First-principles data

| Crystal | Symmetry | Case | Theory | Remark | Result | expt. |
|---|---|---|---|---|---|---|
| Ta8Co3NiAl12 | R-3m, rhombohedral | - | r2SCAN meta-GGA | - | cell length a 10.13 Å; lattice constant c 11.78 Å; density 9.544 g/cm^3; average nearest-neighbor distance ⟨d_NN⟩ 2.588 Å; minimum first-shell distance around Al 2.439 Å; longest Al–neighbour distance in the first coordination sphere 2.925 Å | - |
| Hf2Ti2MoIr3 | I-4m2, tetragonal | biaxially strained by +0.5% in the (001) plane | r2SCAN meta-GGA | - | cell length a 4.559 Å; lattice constant c 12.56 Å; density 14.32 g/cm^3; average nearest-neighbor distance ⟨d_NN⟩ 2.761 Å; minimum first-shell distance around Ti 2.761 Å; longest Ti–neighbour distance in the first coordination sphere 3.224 Å | - |
| Ga6N4PAs | P3m1, trigonal | - | r2SCAN meta-GGA | - | cell length a 3.423 Å; lattice constant c 17.03 Å; density 5.577 g/cm^3; average nearest-neighbor distance ⟨d_NN⟩ 2.035 Å | - |
| LaVO3 | Imma | - | DFT (PBEsol) | - | cell length a 5.433 Å; unit-cell edge length b 7.681 Å; lattice constant c 5.504 Å; density 6.877 g/cm^3; average nearest-neighbor distance ⟨d_NN⟩ 2.047 Å | - |
| CrCo2 | Cmcm, orthorhombic | biaxially strained by +1% in the (001) plane | r2SCAN meta-GGA | - | cell length a 2.482 Å; unit-cell edge length b 12.91 Å; lattice constant c 3.908 Å; density 9.010 g/cm^3; average nearest-neighbor distance ⟨d_NN⟩ 2.421 Å; minimum first-shell distance around Cr 2.423 Å | - |
| CaGaSn | P63/mmc, hexagonal | at 2 gigapascals | r2SCAN meta-GGA | - | cell length a 4.432 Å; lattice constant c 17.34 Å; density 5.146 g/cm^3; average nearest-neighbor distance ⟨d_NN⟩ 2.839 Å; minimum first-shell distance around Ca 2.943 Å; longest Ca–neighbour distance in the first coordination sphere 3.231 Å | - |
| ordered Si3.5Ge0.5C3 | R3m, rhombohedral | at 3 gigapascals | r2SCAN+rVV10 | - | cell length a 3.037 Å; lattice constant c 60.23 Å; density 3.533 g/cm^3; average nearest-neighbor distance ⟨d_NN⟩ 1.909 Å; minimum first-shell distance around Ge 2.469 Å; longest Ge–neighbour distance in the first coordination sphere 2.469 Å | - |
| Ca5Pb4Al | P4/mmm, tetragonal | at 1 gigapascals | r2SCAN meta-GGA | doubtful: the k-mesh, or the interpolation on it, may be too coarse | cell length a 3.698 Å; lattice constant c 20.62 Å | - |
| Ca5Ir3S12 | P-62m, hexagonal | - | r2SCAN meta-GGA | - | cell length a 11.25 Å; lattice constant c 3.709 Å; density 4.748 g/cm^3; average nearest-neighbor distance ⟨d_NN⟩ 2.489 Å; minimum first-shell distance around Ca 2.756 Å; longest Ca–neighbour distance in the first coordination sphere 2.925 Å | - |
| WC-type molybdenum mononitride | - | - | r2SCAN meta-GGA | - | cell length a 2.865 Å; lattice constant c 2.845 Å; density 9.026 g/cm^3; average nearest-neighbor distance ⟨d_NN⟩ 2.182 Å | a = 2.86, c = 2.804 Å (WC type); MoN (phase not stated): density 9180 kg/m³ |
| CsK2RhO2 | I4/mmm, tetragonal | - | HSE06 hybrid DFT | - | cell length a 5.388 Å; lattice constant c 9.943 Å; density 3.981 g/cm^3; average nearest-neighbor distance ⟨d_NN⟩ 2.375 Å; minimum first-shell distance around Cs 3.095 Å; longest Cs–neighbour distance in the first coordination sphere 3.095 Å | - |
| C26H28N4O2 | P21/c, monoclinic | at 0.5 gigapascals | rVV10 | - | cell length a 6.014 Å; lattice constant c 11.36 Å; density 1.381 g/cm^3; average nearest-neighbor distance ⟨d_NN⟩ 1.145 Å; minimum first-shell distance around O 1.250 Å; longest O–neighbour distance in the first coordination sphere 1.250 Å | C26H28N4O2 (P21/c): a = 6.186 Å (single crystal, 243 K, single-crystal X-ray diffraction, on the paper's own axes) |